Simulation summary

## BiSeI (bismuth selenoiodide) (space group P2$_{1}$/m), isolated sheet, 2 ML
rVV10 results
calculated smallest valence-to-conduction band gap at the same k-point: 1.551 eV
observed: BiSeI (Pnma): smallest direct gap 1.39 eV (film, room-temperature photoluminescence peak)

## Cu$_{2}$ZnO$_{4}$ (space group C2/c), neutral Zn antisite on the Cu site, 28-atom host supercell
DFT-PBEsol results
remark: doubtful: it relaxed to a cell whose proportions differ from the given one's by over 8%
total magnetization of the cell: 0.997 Bohr magnetons
largest atomic spin magnetic moment: 0.151 Bohr magnetons

## Y$_{6}$SiS$_{5}$ (space group C2/m), Se substitutional on S (site 2 of 3), 5% Se-doped
DFT-PBEsol results
DOS within ~0.4 eV of E$_{F}$: 0.377 states/eV per atom

## Na$_{2}$ThAs$_{2}$ (space group P-3m1), (10-11) surface plane, film thickness 13.7 Å
HISS results
CBM depth below vacuum: 4.20 eV

## ScZr$_{2}$Zn$_{5}$ (space group I4/mmm)
PET-MAD-S 1.6 (machine-learned potential) results
softest optical mode frequency at q = 0 (negative if unstable): 78.58 cm^-1

## SrIr2Si2 (space group I4/mmm)
r2SCAN+SOC results
DOS within ~0.2 eV of E$_{F}$: 0.249 states/eV per atom

## InNiO$_{3}$ (space group Pnma), (100) surface plane, film thickness 10.6 Å
DFT-PBEsol results
remark: doubtful
E$_{vac}$ − E$_{F}$: 5.86 eV

## KScSeTe (space group R3m), (11-20) surface plane, film thickness 6.1 Å
DFT (LDA) results
remark: doubtful: it includes the strain energy of another functional's geometry
surface formation energy: 0.63 J/m^2

## CrAu$_{6}$In (space group P4/mmm), neutral Au antisite on the In site, 32-atom host supercell
DFT-PBEsol results
remark: not the ground state
DOS within ~0.4 eV of E$_{F}$: 0.411 states/eV per atom
spin polarisation in the vicinity of the Fermi level: 1.57 %
total magnetization of the cell: 16.28 Bohr magnetons
largest atomic spin magnetic moment: 3.714 Bohr magnetons

## Zn$_{2}$VO$_{4}$ (space group C2/m), (100) surface plane, film thickness 10.2 Å
hybrid DFT (HSE06) results
magnetic moment: 0.14 μB/atom

## CsNaMgO$_{2}$ (space group C2/c), (110) surface plane, film thickness 10.0 Å
DFT (r2SCAN) results
ionization potential: 2.58 eV

## YRhZn$_{4}$ (space group F-43m), neutral missing Rh atom, 24-atom host supercell
hybrid DFT (HSE06) results
calculated E$_{gap}$ (HOMO-LUMO): 0.000 eV

## LaPdSi (space group P6$_{3}$/mmc), (11-20) surface plane, film thickness 6.3 Å
hybrid DFT (HSE06) results
calculated bandgap energy: 0.00 eV

## delafossite silver aluminate (space group R-3m), Ni substitutional on Al, 14.3% Ni-doped
DFT-PBEsol results
calculated maximum bandgap in the neighbourhood of the Fermi energy: 0.611 eV
calculated E$_{gap}$ (HOMO-LUMO): 0.000 eV
observed: undoped AgAlO2 (3-layer polytype, R-3m): band gap 3.2 eV (powder, diffuse reflectance)

## YMnPdSi$_{2}$, slab model of the (100) surface, thickness ~8 Å, Re replacing the outermost Mn atoms
DFT (r2SCAN) results
magnetic moment: 0.33 μB/atom

## La2ZnIrO6 (space group P21/c), (010) surface, 5.7 Å film
DFT-PBEsol results
CBM depth below vacuum: 4.25 eV

## Ba$_{2}$MoO$_{4}$ (space group I4/mmm)
DFT (r2SCAN) results
atomic volume: 15.5 Å³/atom

## Ti$_{2}$Sn (space group Cmcm), In substitutional on Sn, on 1 of 12 sublattice sites
DFT (r2SCAN) results
DOS within ~0.4 eV of E$_{F}$: 1.030 states/eV per atom

## AsBa6Br4Cl2Sb (space group I4/mmm, tetragonal)
PET-MAD-S 1.6 (machine-learned potential) results
transverse sound velocity v$_{t}$ of the polycrystalline aggregate: 1.905 km/s
Debye temperature from elastic constants: 181.5 K

## GaTaO$_{4}$ (gallium tantalate) (space group Pnc2), neutral missing Ta atom, 24-atom host supercell
AM05 results
total magnetization of the cell: 5 Bohr magnetons
largest atomic spin magnetic moment: 0.947 Bohr magnetons

## CaRuCuSi2 (space group I-4m2)
hybrid DFT (HSE06) results
remark: doubtful: it includes the strain energy of another functional's geometry
formation energy: -0.52 eV per atom

## YSc$_{2}$Te$_{4}$ (space group C2/m)
DFT (r2SCAN) results
atomic volume: 31.0 Å³/atom

## La3Co2Ni4 (space group C2/m), (010) surface, 7.9 Å film
DFT-PBEsol results
DOS within ~0.2 eV of E$_{F}$: 0.931 states/eV per atom

## CoRuP$_{2}$ (space group P2$_{1}$/m), (001) surface plane, film thickness 17.3 Å
r2SCAN+rVV10 results
calculated bandgap energy: 0.00 eV